First-principles data

| formula | symmetry | system | method | remark | energy of formation [eV per atom] | measured |
|---|---|---|---|---|---|---|
| rhombohedral Sb$_4$Te$_3$ | R-3m, #166 | - | BEEF-vdW | - | -0.09 | - |
| K2PbSn2Se4 | C2/m | - | DFT-HSE06 | - | -0.76 | - |
| orthorhombic TiSi | Cmcm, #63 | - | DFT (LDA) | doubtful: it includes the strain energy of another functional's geometry | -0.84 | TiSi (orthorhombic, Pnma): formation enthalpy -39.2 kcal/mol |
| monoclinic Rb$_2$ZrCl$_4$Br$_2$ | C2/m, #12 | - | DFT (LDA) | doubtful: it includes the strain energy of another functional's geometry | -2.12 | - |
| tetragonal Nb$_3$Te$_2$ | I4/mmm, #139 | - | DFT (LDA) | doubtful: it includes the strain energy of another functional's geometry | -0.34 | - |
| LaGaO3 | Imma | - | SevenNet-l3i5 (machine-learned potential) | - | -2.68 | - |
| tetragonal Fe$_2$Ga$_8$AlIn | I4/m, #87 | - | DFT-PBEsol | - | -0.09 | - |
| monoclinic InCuHfSe$_3$ | P2$_1$/m, #11 | - | DFT-r2SCAN | - | -0.93 | - |
| tetragonal BaSe$_2$S | P-42$_1$m, #113 | - | DFT-PBEsol | - | -1.07 | - |
| orthorhombic SnGe$_2$Se$_2$Te | Cmc2$_1$, #36 | - | DFT-r2SCAN | - | -0.17 | - |
| monoclinic Sc$_3$In$_2$Te$_6$ | C2/m, #12 | - | DFT-r2SCAN | - | -1.08 | - |
| orthorhombic VRh$_2$ | Pnma, #62 | - | DFT-r2SCAN | - | -0.42 | - |
| TiCo2Si | Fm-3m | - | DFT-HSE06 | doubtful: it includes the strain energy of another functional's geometry | -0.78 | formation enthalpy -245.6 kJ/mol, or -0.6364 eV/atom (powder, 298 K, high-temperature direct synthesis calorimetry) |
| rhombohedral ZnGeS3 | R-3 | - | PBEsol+D3 | doubtful: it includes the strain energy of another functional's geometry | -0.59 | - |
| Mg6Y6PdPtAg2Al2 | P-6 | - | BEEF-vdW | - | -0.46 | - |
| cubic RhBiS | P2$_1$3, #198 | - | WC | doubtful: it includes the strain energy of another functional's geometry | -0.47 | - |
| orthorhombic V$_3$SiC | Cmcm, #63 | - | DFT-r2SCAN | - | -0.66 | - |
| SrPt2SnAs | P21/m | - | OFR2 | doubtful: it includes the strain energy of another functional's geometry | -0.80 | - |
| hexagonal SrPdTe | P-6m2, #187 | - | PET-MAD-S 1.6 (machine-learned potential) | - | -1.32 | - |
| monoclinic KZrO$_3$ | C2/m, #12 | - | r²SCAN+rVV10 | doubtful: it includes the strain energy of another functional's geometry | -2.82 | - |
| trigonal CuGe$_4$ | P3$_1$21, #152 | - | DFT-HSE06 | doubtful: it includes the strain energy of another functional's geometry | 0.30 | - |
| hexagonal TiNbGe | P-62m, #189 | - | MACE-MPA-0 (machine-learned potential) | - | -0.59 | - |
| inverse Heusler Mn2CoGa | F-43m | - | DFT-PBEsol | doubtful | -0.18 | - |
| Ni3GaTe2 | P63/mmc | sheet, 1 layer | r²SCAN+rVV10 | - | -0.25 | - |